InAl2As3 in I-4m2, same cell size and shape as InAl2P3 / DD-r2SCANH / computed smallest direct gap: 2.326 eV
PbLaO2Br in I4mm / r2SCAN / computed smallest direct gap: 3.657 eV
rhombohedral KNbO3, under biaxial strain of +2.4% in the (11-20) plane / MS0 / computed smallest direct gap: 4.037 eV
HfSn2S4Se2 in Cm / HSE06+D3(BJ) / computed smallest direct gap: 1.617 eV
ScAlN2 in R3m / HSE06 / computed smallest direct gap: 3.935 eV
NaLiIn2Te4 in I-4, [001], [100] shear strain component = +4.5% / PBEsol / computed smallest direct gap: 1.301 eV
HfFeIrTl in F-43m / HSE06 (remark: doubtful) / computed smallest direct gap: 0.420 eV
Hf4PdPt3Ge4 in P-43m, same cell size and shape as Ti4PdPt3Ge4 / HSE06 / computed smallest direct gap: 1.368 eV
Na2YBiSe4 in P2/m, on the lattice of Na2AcBiSe4 / HSE06 / computed smallest direct gap: 2.222 eV
Ba2SrMgS4 in Cmmm / HSE06 / computed smallest direct gap: 3.124 eV
MgPb3S3Se in R3m / r2SCAN / computed smallest direct gap: 1.012 eV
CdPSe3 in R-3 / HSE06+D3(BJ) / computed smallest direct gap: 2.530 eV
AgPb2Br5 in C2/c, P = 1 GPa / PBEsol0+SOC / computed smallest direct gap: 3.059 eV
MgZnO2 in P63mc, P = 6 GPa / HSE06 / computed smallest direct gap: 3.556 eV; vs measured: MgZnO2 (alloy, P63mc): band gap 4.5 eV (film)
1T-HfSe2 in P-3m1, [1-100], [11-20] shear strain component = +1.8% / vdW-DF3-opt1 / computed smallest direct gap: 1.293 eV; vs measured: unstrained HfSe2 (1T, P-3m1): smallest direct gap 2.02 eV (reflectivity)
Pb2HfZrO6 in P1 / HISS / computed smallest direct gap: 4.468 eV